When Al4PAs2Sb (space group I-42m) is calculated with PBEsol, the lowest Γ-point phonon frequency excluding acoustic modes (imaginary reported as negative) is 84.31 1/cm.
We ran GFN1-xTB (tight binding) on GeSi5 (space group No. 156) (external pressure of 3 GPa) (remark: without LO-TO splitting) and found that its highest optical phonon frequency at Γ is 473 1/cm.
When Ni4TiSiO8 (space group F-43m) is calculated with mBJ, the CBM effective mass is 4.61 mₑ.
We ran RPBE on Al2In2YN5 (space group No. 8) (uniaxial [010] strain of +2%) and found that its CBM effective mass is 0.23 mₑ.
When Ge9C (space group No. 8) is calculated with GFN1-xTB (tight binding), the near-Fermi-level density of states (DOS, window half-width ≈ 0.2 eV) is 0.051 states/eV per atom.
When In2Ga3AsN4 (space group P1) (+2.4% uniaxial strain along [001]) is calculated with PET-MAD-S 1.6 (machine-learned potential), the volume is 15.0 Å³ per atom.
When Hf2ZrCN2 (space group Pm) is calculated with PBEsol, the volume is 11.8 Å³ per atom.
When Zr3CN2 (space group No. 12) is calculated with r2SCAN, the near-Fermi-level density of states (DOS, window half-width ≈ 0.4 eV) is 0.285 states/eV per atom.
When ZrHfN2 (space group No. 187) is calculated with r2SCAN, the cell length a is 3.160 Å, the length of lattice vector c is 5.454 Å, the theoretical density is 10.49 g/cm³ and the mean nearest-neighbour (NN) spacing is 2.269 Å.
We ran PBE on ZrHfGe2O8 (space group No. 6) and found that its theoretical density is 6.304 g/cm³, its mean nearest-neighbour (NN) spacing is 1.852 Å, its cell length a is 5.614 Å, its unit cell dimension b is 3.717 Å, its length of lattice vector c is 7.018 Å and its lattice angle β of the conventional cell is 102.4 deg.
We ran PBEsol on Pb2Co3Fe3C2 (space group No. 47) ((100)-plane biaxial strain: +0.5%) and found that its cell length a is 3.834 Å, its unit cell dimension b is 3.883 Å, its length of lattice vector c is 7.773 Å, its theoretical density is 11.23 g/cm³, its mean nearest-neighbour (NN) spacing is 2.088 Å and its minimum first-shell distance around Fe is 1.917 Å.
We ran LDA on WSTe (space group No. 186) and found that its theoretical VBM–CBM gap is 0.49 eV.
We ran LDA on SnPdTh (space group No. 216) and found that its theoretical E_g^dir is 0.424 eV.
When ZrGeO4 (space group No. 119) (external pressure of 8 GPa) is calculated with PBEsol, the (V − V_0)/V_0 is -3.991 %.
When AlTa5SiC3 (space group No. 160) is calculated with r2SCAN, the volume is 13.4 Å³ per atom.
Experiment gives SiO2 (C2221) a = 5.034, b = 8.755, c = 8.212 Å (diffraction, on the paper's own axes). Experiment gives unstrained SiO2 (α-tridymite, C2221) a density of 2.26 g/cm³ (natural mineral). When orthorhombic tridymite (SiO2) (space group No. 20) ((001)-plane biaxial strain: +1%) is calculated with PBE, the cell length a is 5.093 Å, the unit cell dimension b is 8.986 Å, the length of lattice vector c is 8.396 Å, the theoretical density is 2.077 g/cm³, the mean nearest-neighbour (NN) spacing is 1.621 Å and the minimum first-shell distance around Si is 1.616 Å.
We ran PBE on B2 TiOs (space group Pm-3m) and found that its near-Fermi-level density of states (DOS, window half-width ≈ 0.2 eV) is 0.192 states/eV per atom, its Fermi-surface average of v_F is 7.416 10⁵ m/s, its unscreened plasma energy averaged over polarisation directions is 4.371 eV and its ρ_0λ averaged over transport directions is 19.82 10⁻¹⁶ Ω m².
We ran PBE on In6Se7 (space group P21/m) and found that its minimum first-shell distance around In is 2.681 Å and its distance from indium to the furthest atom in its first coordination sphere is 3.527 Å.
When Cd2SSe (space group No. 156) ((10-10)-plane biaxial strain: +1.6%) is calculated with PBE, the reciprocal of the direction-averaged inverse hole effective mass is 0.277 mₑ, the E_strain is 2.723 meV per atom and the mean in-plane stress σ_∥ (positive = tensile) is 1.117 GPa.
We ran PBEsol on Ni2YSi2 (space group No. 139) and found that its near-Fermi-level density of states (DOS, window half-width ≈ 0.2 eV) is 0.606 states/eV per atom, its unscreened plasma energy averaged over polarisation directions is 5.029 eV, its unscreened plasma energy in the basal plane is 4.508 eV, its ħω_p,c is 5.935 eV, its ρ_0λ averaged over transport directions is 9.754 10⁻¹⁶ Ω m² and its (ρλ)_ab is 11.41 10⁻¹⁶ Ω m².
When KCs4F5 (space group No. 12) is calculated with PBEsol, the lowest Γ-point phonon frequency excluding acoustic modes (imaginary reported as negative) is 45.31 1/cm.
We ran PBEsol on a 2D form of WS2 (remark: without LO-TO splitting) and found that its highest optical phonon frequency at Γ is 438 1/cm.
We ran r2SCAN on GePb3C3Sn (space group No. 25) (uniaxial [100] strain of -2.25%) and found that its near-Fermi-level density of states (DOS, window half-width ≈ 0.2 eV) is 0.177 states/eV per atom and its σ (uniaxial, tension positive) is -2.486 GPa.
When PdCo2RuSi8 (space group No. 123) is calculated with LDA, the near-Fermi-level density of states (DOS, window half-width ≈ 0.4 eV) is 0.297 states/eV per atom.